With LDA, we obtain for portlandite (hydrated lime) a bulk modulus of 52 GPa. Measurements on it find a bulk modulus of 32.4 GPa (trigonal portlandite (brucite group), single crystal, Brillouin spectroscopy).

With RPBE, we obtain for hcp dysprosium a bulk modulus of 39 GPa. When Dy (P63/mmc) is measured, the bulk modulus is 40.5 GPa (α, hcp, 300 K).

Calculations on 1T-titanium(IV) selenide with AM05, Reuss's bound, as under hydrostatic pressure yield a bulk modulus of 8 GPa.

Calculations on rock-salt europium(II) selenide (No. 225) with LDA yield a bulk modulus of 58 GPa. Experiment gives EuSe (Fm-3m) a bulk modulus of 52 GPa (298 K).

Calculations on Cs (Im-3m) with r2SCAN+rVV10 yield a bulk modulus of 2 GPa. In experiments on Cs (Im-3m), the bulk modulus is 2 GPa (298 K, isothermal).

With optB86b-vdW, we obtain for 2H-MoSe2 (P63/mmc) a bulk modulus of 48 GPa. Experimentally, MoSe2 (P63/mmc) has a bulk modulus of 45.7 GPa (2H, high-pressure X-ray diffraction).

With r2SCAN+D3, we obtain for calcium metagermanate perovskite (No. 62) a bulk modulus of 204 GPa. When it is measured, the bulk modulus is 198 GPa (orthorhombic GdFeO3-type perovskite, ceramic, ultrasonic measurement).

With optB86b-vdW, we obtain for rock-salt caesium fluoride (No. 225) a bulk modulus of 27 GPa. Measurements on it find a bulk modulus of 25 GPa (295 K, average of room-temperature measurements in Landolt-Börnstein).

With r2SCAN+D3, Reuss's bound, as under hydrostatic pressure, we obtain for monoclinic CDP (No. 11) a bulk modulus of 24 GPa.

With HSEsol, we obtain for antifluorite Mg2Sn (Fm-3m) a bulk modulus of 48 GPa. As measured, Mg2Sn (Fm-3m) has a bulk modulus of 41.3 GPa (single crystal, from measured single-crystal elastic constants).

Calculations on hcp yttrium (No. 194) with B3LYP yield a bulk modulus of 40 GPa. In the lab, it shows a bulk modulus of 41 GPa (hcp).

Calculations on Ti2AlC MAX phase (No. 194) with BLYP yield a bulk modulus of 124 GPa. When Ti2AlC (P63/mmc) is measured, the bulk modulus is 144 GPa (polycrystal, ultrasonic speeds of sound).

With HSE06+D3, we obtain for lithia (No. 225) a bulk modulus of 101 GPa. As measured, Li2O (Fm-3m) has a bulk modulus of 90 GPa (anti-fluorite).

With PBEsol, we obtain for copper (No. 225) a bulk modulus of 169 GPa. Measurements on Cu (Fm-3m) find a bulk modulus of 142 GPa (fcc).

With PET-OMAD, Reuss's bound at 300 K, on a structure that the potential relaxed and DFT didn't, we obtain for chalcopyrite zinc silicon diphosphide (No. 122) a bulk modulus of 87 GPa. Experiment gives it a bulk modulus of 97.5 GPa (powder).

With revTPSS, we obtain for half-Heusler LaPdBi a bulk modulus of 78 GPa.

Calculations on cubic europium difluoride with optB86b-vdW yield a bulk modulus of 73 GPa. In experiments on it, the bulk modulus is 64.4 GPa (fluorite, 300 K, adiabatic, ultrasonic pulse).

Calculations on sanmartinite (zinc tungsten oxide) with PBE0 yield a bulk modulus of 150 GPa. As measured, it has a bulk modulus of 145 GPa (wolframite).

Calculations on chromium(III) oxide chloride (No. 59) with r2SCAN+U+rVV10, Reuss's bound, as under hydrostatic pressure yield a bulk modulus of 32 GPa. In experiments on CrOCl (Pmmn), the bulk modulus is 29 GPa (orthorhombic FeOCl-type layered ambient phase, single crystal, single-crystal x-ray diffraction in diamond anvil cell).

Calculations on gamma'-molybdenum monocarbide with SCAN yield a bulk modulus of 354 GPa.

Calculations on SmScO3 (Pnma) with SCAN yield a bulk modulus of 181 GPa.

With vdW-DF-cx, we obtain for TiFe (Pm-3m) a bulk modulus of 209 GPa.

Calculations on CsCl-type caesium bromide with BLYP yield a bulk modulus of 10 GPa. When it is measured, the bulk modulus is 15.8 GPa.

Calculations on α-beryllium dihydride (No. 72) with PBEsol, Reuss's bound at 300 K, on the crystal relaxed again in that yield a bulk modulus of 22 GPa.